compound	symmetry	system	theory	remark	result	lab value
MgMn4S3Se2	R3m	-	DFT-HSE06	not the ground state	ΔHf -1.18 eV/atom	-
BiP	R3m	at 0.5 GPa	DFT-r2SCAN	-	volume 25.8 Å3/atom	-
NiFeZr₄As₂	Pm, #6	-	N12	-	calculated electronic band gap 0.00 eV	-
C₆H₁₆I₂N₂Pd	C2/c, #15	at 3 GPa	r2SCAN+rVV10	-	electron effective mass 1.03 m_e	-
Al₂Sc	P6/mmm, #191	-	revTPSS	-	ΔHf -0.46 eV/atom	Al2Sc (Fd-3m): formation enthalpy -141.6 kJ/mol, or -0.4892 eV/atom (reaction calorimetry)
NiCo₄	Immm, #71	-	EAM (force field)	-	volume 11.6 Å3/atom	-
palmierite-type V₂Ba₃O₈	-	+1% uniaxial strain along [1-100], other dimensions held	DFT-HSE06	-	calculated electronic band gap 5.32 eV	unstrained V2Ba3O8 (rhombohedral, R-3m): optical gap 4.0 eV (fundamental absorption boundary, optical absorption)
SrPS₄	P-1, #2	-	TASK	-	directionally averaged hole effective mass (harmonic mean) 0.808 m_e	-
SiBi₄Te₇	P-3m1, #164	+0.75% biaxial strain in the (0001) plane	r2SCAN+rVV10	-	total energy per atom referenced to zero strain 0.816 meV/atom; average in-plane stress (σxx + σyy)/2 (tensile > 0) 0.531 GPa	-
V₃BaO₈	C2/m, #12	+1% biaxial strain in the (001) plane	DFT-r2SCAN	-	d_max from V to its first coordination shell 1.912 Å; ε⊥ (normal to the (001) plane) -0.753 %	-
β-O	R-3m, #166	+2% biaxial strain in the (0001) plane	DFT (LDA)	-	total magnetic moment per atom 1.00 μB/atom	-
Pb₅SnSeTe₅	Cm, #8	-	MS-B86bl	doubtful: it includes the strain energy of another functional's geometry	ΔHf -0.37 eV/atom	-
KNa2VSe4	I-42m	-	rSCAN	-	electron effective mass 1.06 m_e	-
PbMg₂Cl₆	P-31m, #162	-	DFT-HSE06	-	mass density 3.402 g/cc; avg. NN distance rNN 2.551 Å; a-axis lattice constant 6.496 Å; c-axis lattice parameter 6.257 Å; mean Cl-site bond distance (CN = 2) 2.505 Å	-
Ta2MoWSi2C6	Cm	-1.2% biaxial strain in the (001) plane	r2SCAN+D3(BJ)-ATM	-	electronic density of states near the Fermi level (within about 0.4 eV) 0.373 states/eV per atom; total energy per atom referenced to zero strain 4.238 meV/atom; average in-plane stress (σxx + σyy)/2 (tensile > 0) -4.640 GPa	-
GaCuSi₂O₆	R3, #146	+2% biaxial strain in the (0001) plane, other dimensions held	DFT (LDA)	-	total energy per atom referenced to zero strain 12.62 meV/atom; average in-plane stress (σxx + σyy)/2 (tensile > 0) 11.66 GPa	-
Si₂H₂Cl₄	P2₁/c, #14	-	optB88-vdW	-	calculated electronic band gap 4.61 eV	-
C₁₀H₁₂N₄O₅Se	P1, #1	-	HSE06+D3	doubtful: two programs disagree under rVV10	directionally averaged hole effective mass (harmonic mean) 5.103 m_e	-
Co₄TiGe₃	I4/mmm, #139	-	DFT-PBEsol	-	total magnetic moment per atom 0.34 μB/atom	-
SnPTe₃	P-1, #2	-	DFT-PBEsol	-	calculated electronic band gap 0.00 eV	-
PtIr2Ge4	R-3m	-	HISS	-	calculated electronic band gap 0.00 eV	-
Ga₂NiS₄	C2/m, #12	-4.5% biaxial strain in the (001) plane	GAM	-	electronic density of states near the Fermi level (within about 0.4 eV) 0.252 states/eV per atom; maximum spin magnetic moment on a single atom 1.040 μB	-
Cu₃CoTi₄	I4mm, #107	-1.6% biaxial strain in the (001) plane	DFT-PBEsol	-	electronic density of states near the Fermi level (within about 0.2 eV) 0.782 states/eV per atom; total energy per atom referenced to zero strain 3.192 meV/atom; average in-plane stress (σxx + σyy)/2 (tensile > 0) -2.351 GPa	-
C₂₀H₂₀F₆O₄PS₁₂	P-1, #2	at 1.5 GPa	r2SCAN+D3(BJ)	-	a-axis lattice constant 5.423 Å; b-axis length 8.537 Å; c-axis lattice parameter 15.80 Å; mass density 2.092 g/cc; avg. NN distance rNN 1.324 Å; shortest P–neighbor distance in the first coordination shell 1.613 Å	C20H20F6O4PS12 (P-1): a = 5.781, b = 9.22, c = 15.784 Å (single crystal, 293 K, single-crystal X-ray diffraction, on the paper's own axes)